HSE06 hybrid DFT run on 2H-MoTe2 (P6_3/mmc, no. 194), uniaxial [11-20] strain of +2% finished: theoretical band gap = 1.16 eV; vs observed: MoTe2 (P63/mmc): band gap 0.85 eV (ionic gate spectroscopy)
HSE06 hybrid DFT run on HfRh (P21/m) (remark: doubtful) finished: theoretical band gap = 0.00 eV; vs observed: HfRh (phase not stated): band gap 0 eV (a metal, no gap)
HSE06 hybrid DFT run on LuNbO4 (Cmc2_1, no. 36) finished: theoretical band gap = 4.44 eV
HISS run on YTeF (Cmcm, no. 63) finished: theoretical band gap = 2.43 eV
RS-DDH run on B4 MgS finished: theoretical band gap = 5.31 eV
DD-PBE0+SOC run on KNaBa2Br6 (R3, no. 146) finished: theoretical band gap = 7.22 eV
HSE06 hybrid DFT run on Ca2ZnAl6 (C2/m, no. 12) finished: theoretical band gap = 0.00 eV
HSE06 hybrid DFT run on HfCu2 (P6/mmm, no. 191), +1.5% biaxial strain parallel to (0001) finished: theoretical band gap = 0.00 eV